Computed values

rev-vdW-DF2+SOC gives the (110) surface of IrNi3 in P4/mmm (11.0 Å film) a calculated electronic band gap of 0.00 eV. r2SCAN+D3(BJ) gives the (10-11) surface of Ti2N in P-31m (6.5 Å film) a calculated electronic band gap of 0.00 eV. HSE12s gives La$_5$IrGa$_2$ in Pbam a calculated electronic band gap of 0.00 eV. DFT-HSE06 gives Hf$_4$C$_2$SiGe in P$\bar{6}$m2 a calculated electronic band gap of 0.00 eV. DFT-HSE06 gives the (11$\bar{2}$0) face of Ca$_3$SeC$_3$ in P$\bar{6}$m2 (slab thickness = 4.0 Å) a calculated electronic band gap of 1.52 eV. DFT-r2SCAN gives the (100) face of Sc$_5$Bi$_4$Se in I4/mmm (slab thickness = 8.3 Å) a calculated electronic band gap of 0.00 eV. DFT-HSE06 gives the (11$\bar{2}$0) face of GaAl$_3$BAs$_5$ in R3m (slab thickness = 3.9 Å) a calculated electronic band gap of 2.25 eV. DFT-r2SCAN predicts that CsRb$_3$Ni$_2$Bi$_4$ in Amm2 (remark: doubtful: the gap is so narrow that the bands may be crossed or inverted) has a calculated electronic band gap of 0.14 eV. r2SCAN+SOC gives the (100) face of PtTe$_5$ in P2/m (slab thickness = 15.3 Å) a calculated electronic band gap of 0.00 eV. DFT-HSE06 predicts that the (110) face of Sr$_4$Cu$_2$Al$_3$ in C2/m (slab thickness = 7.8 Å) has a calculated electronic band gap of 0.00 eV. GW (G₀W₀@r2SCAN) predicts that the (010) face of NiSiSe in Pca2$_1$ (slab thickness = 11.4 Å) has a calculated electronic band gap of 0.92 eV. DFT-HSE06 predicts that ScPtGe in Pnma has a calculated electronic band gap of 0.00 eV. DFT-HSE06 predicts that a (110)-oriented film of CoPt$_2$Cu (~8 Å thick) has a calculated electronic band gap of 0.00 eV. r2SCAN+SOC gives the (111) surface of Cu3Sn in Pm-3m (11.0 Å film) a calculated electronic band gap of 0.00 eV. In experiments on bulk Cu3Sn (Cmcm), the band gap is 0 eV (metallic, no gap). mBEEF predicts that the (010) face of BaMg$_5$Ga$_2$ in Immm (slab thickness = 12.2 Å) has a calculated electronic band gap of 0.00 eV. DFT-PBEsol predicts that the (110) surface of AgCl in P42/mnm (22.5 Å film) (remark: doubtful: the cells may differ in a second way, such as a distortion that only some of them made, so their differences needn't come from the stated change) has a calculated electronic band gap of 1.10 eV. Experiment gives bulk AgCl (Fm-3m) a band gap of 3.33 eV (approximate). DFT-r2SCAN predicts that the (010) face of Nb$_2$Te$_3$ in C2/m (slab thickness = 7.3 Å) has a calculated electronic band gap of 0.00 eV. DFT-PBEsol predicts that the (001) face of silver(I) nitrate in P2$_1$2$_1$2 (slab thickness = 20.4 Å) has a calculated electronic band gap of 1.83 eV. DFT-HSE06 predicts that the (010) surface of MgNiSi in Pnma (9.9 Å film) has a calculated electronic band gap of 0.00 eV. DFT-HSE06 predicts that Cs2CeIBr5 in Cm has a calculated electronic band gap of 2.32 eV. DFT (LDA) gives Au$_2$CuAgS$_8$ in P2 a calculated electronic band gap of 0.22 eV. HISS predicts that the (110) face of Ta$_5$W in P4/mmm (slab thickness = 9.2 Å) has a calculated electronic band gap of 0.00 eV. HISS gives the (100) surface of Ag2In in Pnma (11.9 Å film) a calculated electronic band gap of 0.00 eV. r2SCAN-L gives Y$_2$Mg$_3$Si$_2$ in P$\bar{1}$ a calculated electronic band gap of 0.00 eV.